DFT results

[r²SCAN] Au₄BiIn₂Sb (space group Fmmm, orthorhombic): enthalpy of formation = -0.11 eV per atom
[rVV10] S₃Se₂TeTi₃ (space group R3, rhombohedral), at the lattice parameters of Hf₃S₃Se₂Te (remark: without LO-TO splitting): maximum zone-center phonon frequency (no LO-TO splitting) = 287 cm^-1
[LDA] Au₂BiIn (space group Pm, monoclinic): calculated bandgap = 0.00 eV
[rev-vdW-DF2] Bi₂LaY (space group R3̄m, rhombohedral), +1% (101̄0) biaxial strain, out-of-plane dimension fixed: mean density of states in a window of roughly ±0.2 eV centred on E_F = 0.149 states/eV per atom
[PBEsol] F₃NSr₃ (space group Pm3̄m, cubic): lowest ω_opt(Γ) (< 0 if imaginary) = 82.17 cm^-1, birefringence n_∥ − n_⊥ relative to the optic axis = 0.000
[r2SCAN-L] CGe₃Si₃Sn (space group R3m, rhombohedral) (remark: doubtful: it includes the strain energy of another functional's geometry): enthalpy of formation = 0.19 eV per atom
[rVV10] ordered VS₀.₅Te₁.₅ (space group P3̄m1, trigonal): elastic modulus C13 = 16.23 GPa, elastic modulus C33 = 37.79 GPa, elastic modulus C44 = 9.03 GPa, max. atomic spin moment m_s = 0.973 Bohr magnetons, isotropic Poisson ratio (VRH) = 0.285
[PBEsol] Au₅Mo (space group C2/m, monoclinic): net spin moment = 0.12 Bohr magnetons per atom
[HSE06] CsKNa₂Te₂ (space group P4mm, tetragonal): lowest ω_opt(Γ) (< 0 if imaginary) = 50.50 cm^-1
[revTPSS] MoNb₅ (space group Cmmm, orthorhombic): calculated bandgap = 0.00 eV
[r²SCAN] TaV3Si2C2 (space group P3m1), on the lattice of TaV3Ga2C2: ρ_ab (phonon-limited, 300 K) = 27.43 micro-ohm cm, phonon-limited resistivity along the c axis at 300 K = 104.3 micro-ohm cm, dimensionless electron–phonon coupling λ_el-ph = 0.613, electronic mean free path at T = 300 K = 3.429 nm
[PBEsol] AuGe₂Zr (space group P4/nmm, tetragonal): V/N = 17.7 Å^3/atom
[r²SCAN] Au₂HgS₂Se₂Si (space group C2, monoclinic) (remark: without LO-TO splitting): maximum zone-center phonon frequency (no LO-TO splitting) = 485 cm^-1
[HLE17] AlF₆Rh (space group R3̄, rhombohedral): electron effective mass m* = 5.18 mₑ
[PBEsol] Cd₂Mg₂SSe₃ (space group P3m1, trigonal): elastic modulus C13 = 37.77 GPa, elastic modulus C33 = 78.17 GPa, elastic modulus C44 = 13.56 GPa, isotropic Poisson ratio (VRH) = 0.366, longitudinal wave velocity of the polycrystalline aggregate = 4.095 km/s, isotropic aggregate V_S = 1.884 km/s
[LC-ωPBE] ZnGa2GeN4 (space group Pm): calculated E_g^dir = 7.687 eV [experiment: ZnGa2GeN4 (alloy, P63mc): band gap 3.02 eV]
[r2SCAN+D3(BJ)-ATM] N₄Nb₄OS₃ (space group P1, triclinic): V/N = 13.6 Å^3/atom
[MACE-MPA-0 (machine-learned potential)] Sc2S (space group P4/nmm): V/N = 20.4 Å^3/atom
[rev-vdW-DF2] AlCuMg₂ (space group Amm2, orthorhombic) (remark: doubtful: it includes the strain energy of another functional's geometry): enthalpy of formation = -0.06 eV per atom
[rMGGAC] AsIr₂SbSe₂ (space group P2₁, monoclinic): calculated bandgap = 1.62 eV
[PBEsol] GeK₂Mg₃P₄ (space group C222, orthorhombic): lowest ω_opt(Γ) (< 0 if imaginary) = 60.39 cm^-1
[WC] In4SiGeS2Te4 (space group Amm2): mean density of states in a window of roughly ±0.4 eV centred on E_F = 0.406 states/eV per atom
[PET-OMat-S+D3(BJ) (machine-learned potential)] ordered SnSe₁.₅S₀.₅ (space group C2, monoclinic) (remark: doubtful: it relaxed to a cell whose proportions differ from the given one's by over 8%): compression modulus = 19 GPa
[PBEsol+D3(BJ)+SOC] NiAs-type BaO (space group P63/mmc) (remark: without LO-TO splitting): maximum zone-center phonon frequency (no LO-TO splitting) = 442 cm^-1 [experiment: BaO (Fm-3m): highest zone-centre phonon 146 cm⁻¹ (infrared TO mode)]
[r²SCAN] AsB₂P (space group P4̄m2, tetragonal), +1.5% equibiaxial strain in (100): lowest ω_opt(Γ) (< 0 if imaginary) = 259.9 cm^-1
[r²SCAN] CdCl₆Cs₂Ge (space group Fm3̄m, cubic): V/N = 29.4 Å^3/atom
[MACE-MPA-0 (machine-learned potential)] K₂Li₂O₄Pt (space group C2/m, monoclinic), +1% [001] uniaxial strain: strain-induced change in total energy = 0.292 meV per atom, uniaxial normal stress (compression negative) = 0.723 GPa
[PET-OMat-S (machine-learned potential)] Cd₂Cs (space group Imma, orthorhombic): Hill shear modulus = 2.59 GPa, VRH-averaged elastic modulus E = 7.20 GPa, isotropic Poisson ratio (VRH) = 0.390, longitudinal wave velocity of the polycrystalline aggregate = 1.708 km/s, isotropic aggregate V_S = 0.725 km/s, θ_D^el = 71.24 K
[HSE06] Se₄Sn₃Sr (space group Pm3̄m, cubic) (remark: doubtful: it includes the strain energy of another functional's geometry): formation energy referenced to the Fm3̄m phases of SnSe and SrSe = 79.30 meV per atom
[PET-OMat-S (machine-learned potential)] AsLiNaRb (space group R3m, rhombohedral): enthalpy of formation = -0.43 eV per atom
[r²SCAN] C₅Sn₃Ti₂ (space group P3m1, trigonal) (remark: without LO-TO splitting): maximum zone-center phonon frequency (no LO-TO splitting) = 726 cm^-1
[vdW-DF-cx] CdHg₂Se₅Zn₂ (space group I4̄m2, tetragonal), +1% equibiaxial strain in (001): V/N = 26.3 Å^3/atom